We ran r²SCAN+D3(BJ)-ATM on Zn5HgO6 (C2/m) and found that its cell volume per atom is 10.5 Å³ per atom.

We ran vdW-DF3-opt1 on MoTi3Si2 (Fmm2) and found that its cell volume per atom is 14.9 Å³ per atom.

When strontium metatantalate (P4/mmm) is calculated with PBEsol, the cell volume per atom is 13.7 Å³ per atom. In experiments on SrTa2O6 (Pnma), the volume is 13.12 Å³/atom (diffraction).

When cobalt distannide (I4/mcm) is calculated with SG4, the cell volume per atom is 17.7 Å³ per atom. Measurements on it find a volume of 18.42 Å³/atom (diffraction).